formula, space group, system, theory, remark, result, experiment
PtSTe(11-20) surface, P3m1, 7.7 Å slab, DFT (LDA), -, mean density of states in a window of roughly ±0.2 eV centred on E_F 0.712 states/eV per atom, -
BiO8V2Y, I-4m2, -, DFT (PBEsol), -, "relative permittivity ε_r (electronic contribution, averaged over directions) 5.082; isotropically averaged refractive index n(λ → ∞) 2.254; birefringence Δn (n_e − n_o) 0.282", -
GaInO4Zn, R3m, "N incorporated on the O sublattice (next to 3 In and 1 Zn), 25% N-doped", PBE+D4, -, total spin magnetic moment of the cell 1 μ_B; largest single-site spin moment (m_max) 0.940 μ_B, -
Co3Cu, Pm-3m, -, DFT (PBEsol), -, calculated E_g 0.00 eV, -
AsAuSr, Cmcm, "Si incorporated on the As sublattice, +3% biaxial strain in the (10-10) plane (indexed on the ordered cell), 1 in 8", DFT (PBE), -, lattice parameter a 4.660 Å; b 7.632 Å; cell length c 8.864 Å; mean dopant-site bond length (CN = 3) 2.466 Å; volume change per atom -0.957 %, -
alpha-O3W, P4/nmm, -, DFT (PBE), -, lattice parameter a 5.366 Å; cell length c 3.984 Å; density 6.712 g/cc; nearest-neighbor distance averaged over all atoms 1.841 Å; average distance between W and its 5 nearest neighbours 1.885 Å, "a = 5.25, c = 3.915 Å (α (tetragonal), phase stable 720 to 900 C); O3W (P21/c): density 7.16 g/cm³"
Cd3Zn3S5Se, P3m1, "Bi substituting for S (site 3 of 5), 1 in 15", hybrid DFT (HSE06), doubtful, total spin magnetic moment of the cell 0.000 μ_B; largest single-site spin moment (m_max) 0.000 μ_B, -
ScInN2, P3m1, -, PET-OMAD-S (machine-learned potential), -, atomic volume 14.8 Å³ per atom, -
BGeLiO4, I-4, -, DFT (PBEsol), -, calculated E_g 4.63 eV, -
rock salt AgCl(001) surface, Fm-3m, 16.3 Å slab, PW91, doubtful: it includes the strain energy of another functional's geometry, surface energy 0.11 J/m^2, -
hcp Cu, -, -, DFT (PBEsol), -, lattice parameter a 2.523 Å; cell length c 4.121 Å; density 9.286 g/cc; nearest-neighbor distance averaged over all atoms 2.523 Å; smallest interatomic separation 2.523 Å, "Cu (fc cubic, Fm-3m): density 8.96 g/cm³ (293 K)"
rhombohedral Bi2Se3, R-3m, "sheet, 1 layer", PBE+D3, doubtful: it includes the strain energy of another functional's geometry, formation energy per atom -0.33 eV atom⁻¹, -
LiScTe2(11-20) surface, R3m, 9.2 Å slab, SevenNet-0 (machine-learned potential), -, surface energy 0.03 J/m^2, -
ordered W0.5Mo0.5O3, P4cc, -, DFT (LDA), doubtful, electron effective mass 0.23 mₑ, -
Mg2Cu3Si, P63/mmc, "(10-10) surface, 12.9 Å film", DFT (r2SCAN), -, mean density of states in a window of roughly ±0.2 eV centred on E_F 0.272 states/eV per atom, -
C, R-3m, "freestanding sheet, layer count 1", hybrid DFT (HSE06), doubtful, work function 4.30 eV, "C (P63/mmc): work function 4.8 eV (film, 7 layers, Kelvin probe force microscopy in ultra-high vacuum)"